{"compound": "WC-type ZrS", "space_group": "P6̄m2", "method": "LDA", "volume [Å³/atom]": 17, "experiment": "ZrS (P4/nmm): volume = 19.88 Å³/atom (diffraction)"}
{"compound": "SrZnAsF", "space_group": "P4/nmm", "method": "HSE06@PBE", "calculated electronic band gap [eV]": 1.4}
{"compound": "hexagonal Li₃P", "method": "PBE", "harmonic mean of the directional hole effective masses [mₑ]": 0.646}
{"compound": "KZnSb", "space_group": "P-6m2", "method": "PBEsol", "lowest Γ-point phonon frequency excluding acoustic modes (imaginary reported as negative) [1/cm]": 71.24, "average lattice thermal conductivity at room temperature [W m⁻¹ K⁻¹]": 2.585, "lattice thermal conductivity κ_⊥ (normal to c) at room temperature [W m⁻¹ K⁻¹]": 3.463, "c-axis lattice thermal conductivity at room temperature [W m⁻¹ K⁻¹]": 0.828, "mean κ_lat of the monoisotopic crystal at room temperature [W m⁻¹ K⁻¹]": 2.619}
{"compound": "cubic perovskite CsCaF3", "space_group": "Pm-3m", "method": "PBE", "G_Hill [GPa]": 27.05, "Young's modulus (Voigt–Reuss–Hill average) [GPa]": 68.18, "elastic tensor component C11 [GPa]": 92.50, "elastic tensor component C12 [GPa]": 24.80, "elastic tensor component C44 [GPa]": 23.28, "experiment": "shear modulus = 30.6 GPa (Voigt average of measured elastic constants), C11 = 102 GPa, C12 = 25.3 GPa, C44 = 25.5 GPa"}
{"compound": "rhombohedral BaTiO₃", "method": "LDA", "remark": "doubtful", "harmonic mean of the directional hole effective masses [mₑ]": 1.119}
{"compound": "B3 BeTe", "system": "+2% [111] uniaxial strain", "method": "PW91", "harmonic mean of the directional hole effective masses [mₑ]": 0.292, "E_strain [meV atom⁻¹]": 3.138, "longitudinal stress in uniaxial tension (+) or compression (−) [GPa]": 2.208}
{"compound": "lithium yttrium selenide LiYSe₂", "space_group": "R3̄m", "method": "WC", "calculated E_g^dir [eV]": 2.569}
{"compound": "rock-salt RbCl", "space_group": "Fm3̄m", "system": "at 1 GPa", "method": "PBEsol", "remark": "without LO-TO splitting", "highest optical phonon frequency at Γ [1/cm]": 129, "experiment": "RbCl (Fm-3m): highest zone-centre phonon = 118 cm⁻¹ (film, far-infrared transmission)"}
{"compound": "lithium zinc phosphide LiZnP", "space_group": "F4̄3m", "method": "WC", "calculated electronic band gap [eV]": 1.1, "experiment": "band gap = 2.04 eV (half-Heusler)"}
{"compound": "monoclinic ZrO₂", "space_group": "P2₁/c", "method": "PBEsol", "θ_D^el [K]": 575.8}
{"compound": "ZnSiN₂", "space_group": "P3m1", "system": "+1% (101̄0) biaxial strain", "method": "HSE06", "calculated electronic band gap [eV]": 1.9}